First-principles data

crystal, space group, system, functional, result, experiment
stannite Cu2CdSnSe4, I-42m, -, PBEsol, unit-cell edge length a 5.803 Å; c-axis length 11.39 Å; density 5.837 g/cm3; mean nearest-neighbour distance 2.446 Å; shortest bond length from Sn to its first coordination sphere 2.589 Å; maximum distance from Sn to its first-shell neighbors 2.589 Å, "a = 5.825, c = 11.389 Å (295 K, powder XRD), density 5.75 g/cm³ (tetragonal, experimental)"
NiAsSe, P213, at 16 GPa, PBE, unit-cell edge length a 5.651 Å; density 7.825 g/cm3; mean nearest-neighbour distance 2.338 Å; shortest bond length from As to its first coordination sphere 2.330 Å; maximum distance from As to its first-shell neighbors 2.453 Å; relative volume change -11.16 %, "NiAsSe (P213) at ambient pressure: a = 5.845 Å; NiAsSe (jolliffeite, Pa-3) at ambient pressure: density 7.1 g/cm³ (calculated from X-ray cell)"
Co2Ni2Pt, "R3m, #160", -, PBEsol, unit-cell edge length a 2.568 Å; c-axis length 30.55 Å; density 12.28 g/cm3; mean nearest-neighbour distance 2.458 Å; shortest bond length from Ni to its first coordination sphere 2.446 Å; maximum distance from Ni to its first-shell neighbors 2.640 Å, -
I6O18Tl2V, "P-1, #2", -, PBE+U, unit-cell edge length a 7.719 Å; unit cell dimension b 7.821 Å; c-axis length 7.822 Å, -